First-principles data

orthorhombic VOBr [Pmmn] was studied in r2SCAN+rVV10, where its volume per atom equals 17.9 A^3/atom. As measured, VOBr (Pmmn) has a volume of 17.92 Å³/atom (diffraction).

orthorhombic RaAu [Cmcm] was studied in PBEsol, where its volume per atom equals 34.2 A^3/atom.

hexagonal Mg3N [P63/mmc] was studied in r2SCAN, where its volume per atom equals 16.9 A^3/atom.

Mg2In3Sb4Cl [I-4m2] was studied in HSE06, where its volume per atom equals 32.6 A^3/atom.

Within r2SCAN+rVV10, trigonal BaZnTh2N4 [P-3m1] is found to have a volume per atom of 18.9 A^3/atom.

Within r2SCAN, rhombohedral LuAl3O6 [R3] is found to have a volume per atom of 9.5 A^3/atom.

CaIn2P2 [P63/mmc] was studied in r2SCAN, where its volume per atom equals 24.8 A^3/atom. In the lab, it shows a volume of 24.39 Å³/atom (90 K, diffraction).

NaCuThTeS2 [Cmcm] was studied in r2SCAN, where its volume per atom equals 26.7 A^3/atom.

trigonal PtAu2Te6 [P-31m] was studied in r2SCAN+rVV10, where its volume per atom equals 25.5 A^3/atom.

Within r2SCAN, monoclinic Li2NiO3 [C2/m] is found to have a volume per atom of 7.9 A^3/atom.

hexagonal BaSn3 [P63/mmc] was studied in PBE, where its volume per atom equals 32.4 A^3/atom. Experimentally, BaSn3 (P63/mmc) has a volume of 30.93 Å³/atom (120 K, diffraction).

orthorhombic K2Cu2HfTe4 [C222] was studied in r2SCAN+rVV10, where its volume per atom equals 29.7 A^3/atom.